First-principles data

Ga2Y, thin film exposing the (11-20) face, around 8 angstroms thick, outermost gallium swapped out for lithium by GGA-PBE (remark: doubtful) -> density of electronic states g(E) within roughly 0.2 eV on either side of the Fermi level 0.985 states/eV per atom
MoP3TaW [Amm2], neutral W-on-Ta antisite, simulation box of 30 atoms by GGA-PBEsol -> mean outward relaxation of the nearest neighbours around the defect -0.023 Å, maximum host-atom displacement Δr_max 0.026 Å
NiGa2S4, neutral S vacancy (3-fold site) in a sheet, 28-atom cell by GGA-PBEsol (remark: doubtful) -> out-of-plane distance between the outermost atoms 8.722 Å, mean outward relaxation of the nearest neighbours around the defect -0.286 Å, maximum host-atom displacement Δr_max 0.296 Å
AgCuIn4 [I422] by GGA-PBEsol -> formation energy per atom -0.02 eV/atom
As3In4P [Cm] by PET-OMat-S (machine-learned potential) -> formation energy per atom -0.23 eV/atom
Ge2NiPt [P2_1/m] by SevenNet-l3i5 (machine-learned potential) -> cell volume per atom 15.3 Å³/atom
BaHf3O6 [R3m] by MACE-MPA-0 (machine-learned potential) -> cell volume per atom 13.7 Å³/atom
(10-10)-oriented wurtzite indium mononitride surface [P6_3mc], 6.2 Å thick by GGA-PBE -> theoretical band gap 0.64 eV [experiment: bulk InN (P63mc): band gap 0.7 eV (photoluminescence)]
Cd3SSeTe [Cm] by PBE+D3(BJ) -> CBM effective mass 0.07 m0
CMoSiW [P31m] by LDA (remark: doubtful: it includes the strain energy of another functional's geometry) -> formation energy per atom -0.12 eV/atom
Al4Ga [C2/m] by MACE-MPA-0 (machine-learned potential) -> lowest zone-center optical phonon frequency (negative if imaginary) 74.63 cm⁻¹
silver indium ditelluride [R3m] by PW91 -> theoretical band gap 0.00 eV [experiment: AgInTe2 (chalcopyrite, I-42d): band gap 0.96 eV]
TaVC2 [R-3m], Ti substituting for Ta, 1 in 7 by r²SCAN -> substitutional energy -0.97 eV
silver orthothioarsenite [R3c] by HSE06@PBE -> theoretical widest gap in the density of states around EF 1.661 eV, theoretical electronic gap between occupied and empty levels 1.661 eV [experiment: band gap 2.0 eV (approximate)]
hafnium zirconate [P-4m2] by GGA-PBE -> a 3.605 Å, lattice constant c 5.255 Å
(010)-oriented B2FeNi surface [Amm2], 8.6 Å thick by GGA-PBEsol -> specific surface energy 3.30 J/m²